Computed values

GGA-PBEsol predicts that Sb$_{4}$SeS (Pc) has a mean atomic volume of 25.7 Å^3/atom.

GGA-PBE predicts that cubic trilithium bismuthide has a mean atomic volume of 19.5 Å^3/atom.

BLYP predicts that alpha-molybdenum diboride (P6/mmm) (-3% (0001) biaxial strain) has a mean atomic volume of 8.8 Å^3/atom. In the lab, unstrained MoB2 (P6/mmm) shows a volume of 8.36 Å³/atom (diffraction).

GGA-PBE predicts that Hf$_{2}$GeSiO$_{8}$ (I$\bar{4}$) has a mean atomic volume of 10.2 Å^3/atom.

PET-OMat-S (machine-learned potential) gives K$_{4}$ZnAs$_{2}$ (C222$_{1}$) a mean atomic volume of 34.8 Å^3/atom. In experiments on K4ZnAs2 (R-3m), the volume is 36.67 Å³/atom (293 K, diffraction).

SevenNet-l3i5 (machine-learned potential) gives HfRuSi$_{2}$ (Pmma) a mean atomic volume of 15.8 Å^3/atom.

SevenNet-0 (machine-learned potential) gives Ti$_{2}$NbTa$_{2}$C$_{5}$ (C2/m) a mean atomic volume of 10.9 Å^3/atom.

rigid-ion Morse (force field) gives cubic BaTiO3 (Pm-3m) a mean atomic volume of 12.8 Å^3/atom. In the lab, BaTiO3 (Pm-3m) shows a volume of 12.86 Å³/atom (diffraction).